Li6MgI8 (Fm-3m) by MS2 → volume per atom 28.3 Å³ per atom
anatase TiO₂ (I4₁/amd, no. 141), ε_biax = +1.2% in the (001) plane by DFT (r2SCAN) → CBM effective mass 0.64 mₑ [experiment: unstrained TiO2 (anatase, I41/amd): electron mass = 1 m_e (approximate)]
HgZn₃Se₄ (P3m1, no. 156) by PET-OMat-S+D3(BJ) (machine-learned potential) → VRH shear modulus G 21.92 GPa, E_Hill 58.31 GPa, elastic stiffness coefficient c11 83.73 GPa, elastic stiffness coefficient c12 44.08 GPa, elastic stiffness coefficient c13 37.59 GPa, elastic stiffness coefficient c33 110.5 GPa
Hf₂ZrS₅Te (P3m1, no. 156), ε_biax = +2.4% in the (0001) plane by PBE+D3(BJ) → volume per atom 23.5 Å³ per atom
CuGe (P6/mmm, no. 191) by DFT (PBE) → electronic density of states near the Fermi level (within about 0.2 eV) 0.412 states/eV per atom
B₄N₃P (Imm2, no. 44) by GFN1-xTB (tight binding) → lowest Γ-point phonon frequency excluding acoustic modes (imaginary reported as negative) -319.3 cm⁻¹
Ba₂SrSn₃O₉ (P3̄m1, no. 164) by DFT (PBE) → CBM effective mass 0.14 mₑ
NbRh (Pmma, no. 51), -2% [010] uniaxial strain by DFT (PBE) → electronic density of states near the Fermi level (within about 0.2 eV) 0.977 states/eV per atom, average Fermi velocity 4.167 10⁵ m/s
hexagonal Gd2O3 (P-3m1) by PET-OMat-S (machine-learned potential) → volume per atom 14.5 Å³ per atom [experiment: Gd2O3 (Ia-3): volume = 15.70 Å³/atom (diffraction)]
Fe₆PtNi (P4/mmm, no. 123), ε_biax = +1% in the (001) plane by DFT (PBEsol) → unit cell dimension a 3.936 angstrom, cell length c 6.096 angstrom, mass density 10.35 g/cc, avg. NN distance r_NN 2.467 angstrom, minimum first-shell coordination distance d_min of Fe 2.443 angstrom, longest Fe–X distance (X = first-shell neighbor) 3.048 angstrom
Zn4S2SeTe (P3m1), P3m1 order with 20% unlike pairs by Stillinger-Weber (force field) → volume per atom 22.9 Å³ per atom
LuIn₂Bi₂As (P6̄m2, no. 187), under an applied pressure of 1.5 GPa by PET-MAD-S 1.6 (machine-learned potential) → volume per atom 34.5 Å³ per atom
Rb2Ca2Cl5Br (Cmmm) by rev-vdW-DF2 (remark: without LO-TO splitting) → highest Γ-point phonon frequency 284 cm⁻¹
Ba2YNbO6 (Fm-3m), -0.75% biaxial strain in the (001) plane by DFT (PBE) → volume per atom 15.2 Å³ per atom [experiment: unstrained Ba2YNbO6 (Fm-3m): volume = 14.99 Å³/atom (diffraction)]
Fe2GeS4 (Fd-3m), +1.6% biaxial strain in the (001) plane by PET-OMat-S (machine-learned potential) → strain energy E_s 5.016 meV atom⁻¹, avg. in-plane stress (+ = tension) 3.027 GPa
epsilon-CoSi, ε_biax = +3.6% in the (001) plane by DFT (PBEsol) → lowest Γ-point phonon frequency excluding acoustic modes (imaginary reported as negative) 164.4 cm⁻¹
KIn2CSb (P4mm), +3% biaxial strain in the (001) plane by DFT (PBE) (remark: doubtful) → strain energy E_s 11.84 meV atom⁻¹
CuGaSi (P4₂/mmc, no. 131) by DFT (PBE) → mass density 5.437 g/cc, avg. NN distance r_NN 2.521 angstrom
In₆GaAs₇ (R3m, no. 160), +1% biaxial strain parallel to (0001), zero out-of-plane strain by DFT (PBE) → computed band gap 0.00 eV
GaAl₂As₃ (P3m1, no. 156) by SevenNet-0+D3(BJ) (machine-learned potential) (remark: without LO-TO splitting) → highest Γ-point phonon frequency 324 cm⁻¹
wurtzite SiGe (P6₃mc, no. 186), ε_biax = -2.4% in the (0001) plane by DFT (PBE) → volume per atom 21.2 Å³ per atom
NiAs-type NiTe (P63/mmc) by DFT (PBEsol) → density of states at the Fermi energy 0.558 states/eV per atom, average Fermi velocity 5.184 10⁵ m/s
Sr₂HfZrO₆ (P4/mmm, no. 123) by HSE06@PBE → computed direct band gap 5.693 eV
Hf₃Ge₃N₈ (R3, no. 146) by HSE06@PBE → computed band gap 2.33 eV
Sr₃ScNbO₇ (I4mm, no. 107) by SevenNet-l3i5 (machine-learned potential) → lowest Γ-point phonon frequency excluding acoustic modes (imaginary reported as negative) -121.5 cm⁻¹
MoSnS₂Se₂ (P6̄m2, no. 187), under an applied pressure of 6 GPa by r²SCAN+rVV10 (remark: doubtful: the gap is so narrow that the bands may be crossed or inverted) → computed band gap 0.12 eV
CoNiGeSi (Pmm2, no. 25) by DFT (PBEsol) → lowest Γ-point phonon frequency excluding acoustic modes (imaginary reported as negative) 147.3 cm⁻¹
AlBO₃ (R3̄c, no. 167), at the lattice parameters of GaBO₃ by HSE06@PBE → computed band gap 6.94 eV
greenockite (CdS) by SevenNet-0+D3(BJ) (machine-learned potential) → volume per atom 25.3 Å³ per atom [experiment: volume = 25.12 Å³/atom (diffraction)]
K₂GeSnBr₆ (P4/m, no. 83), under an applied pressure of 4 GPa by PBE+D3 → volume per atom 30.3 Å³ per atom
NbWCN (Pmm2, no. 25) by DFT (LDA) → mass density 12.17 g/cc, avg. NN distance r_NN 2.171 angstrom
tetragonal KSbF₆ (P4₂/mcm, no. 132) by revTPSS (remark: doubtful) → hole effective mass (harmonic mean over directions) 6.512 mₑ